Computed values

HSE gives Rb3ErV2O8 (P-3m1) (remark: not the ground state) a magnetic moment of 0.21 μB/atom.
HSE gives Cu2 Ge1 Lu1 P1 (I4mm, no. 107) a density of states within about 0.2 eV of the Fermi level of 0.394 states/eV per atom.
PET-OMAD-S (machine-learned potential) gives Al10 Mg1 O16 (R3m, no. 160) (-0.8% uniaxial strain along [1-100]) a volume of 9.3 Å³/atom.
PET-OMat-S (machine-learned potential) predicts that In1 N5 Sc4 (R3̄m, no. 166) has an elastic constant C44 of 106.2 GPa, a Poisson's ratio (Hill average) of 0.227, a longitudinal speed of sound in a polycrystal of 8.296 km/s, a transverse speed of sound in a polycrystal of 4.928 km/s and an elastic Debye temperature of 713.2 K.
PET-OMat-S (machine-learned potential) predicts that Nb4 Rh5 V1 (P4/mmm, no. 123) (+0.75% biaxial strain in the (001) plane) has an energy relative to the unstrained cell of 1.328 meV/atom and a mean in-plane stress, positive in tension of 1.819 GPa.
r²SCAN gives LiRuO3 (R-3) a volume of 10.5 Å³/atom.
r²SCAN predicts that Ba1 Cd4 Ge1 Si2 (P4/mmm, no. 123) has a density of states within about 0.2 eV of the Fermi level of 0.232 states/eV per atom, a shear modulus (Hill average) of 27.84 GPa, a Young's modulus (Hill average) of 71.81 GPa, an elastic constant C11 of 86.00 GPa, an elastic constant C12 of 38.08 GPa and an elastic constant C13 of 44.39 GPa.
GGA-PBEsol predicts that Ga2 Ir3 Zr1 (P4/mmm, no. 123) (at 5 GPa) (remark: doubtful) has an elastic constant C11 of 387.2 GPa and an elastic constant C12 of 175.7 GPa.
GGA-PBEsol predicts that Ge3 N8 Si3 (P6̄, no. 174) has a calculated smallest direct gap of 3.188 eV.
MACE-MPA-0 (machine-learned potential) gives Ba2 Sr1 Te4 Y1 (P2/m, no. 10) a bulk modulus of 36 GPa.
Experiment gives unstrained PbHfS3 (Pnma) a volume of 23.40 Å³/atom (diffraction). HSE gives PbHfS3 (R3c) (-2.4% biaxial strain in the (0001) plane) a volume of 23.3 Å³/atom.
r²SCAN-L predicts that C4 Hf1 Si2 Zr1 (P3m1, no. 156) has a calculated band gap of 0.95 eV.
HSE03 gives La2 W1 (I4/mmm, no. 139) a calculated band gap of 0.00 eV.
rVV10 gives C₆H₁₀F₆N₂Si (P2/c, no. 13) (at 2 GPa) (remark: doubtful) a hole mass (harmonic mean over directions) of 4.573 m_e.
r²SCAN predicts that Al7 Cu6 Pt1 (P2/m, no. 10) has a density of states within about 0.4 eV of the Fermi level of 0.250 states/eV per atom.
GGA-PBEsol predicts that As1 Be2 N3 (Cmc2₁, no. 36) (remark: doubtful: two programs disagree under PBEsol) has a formation energy of -0.62 eV/atom.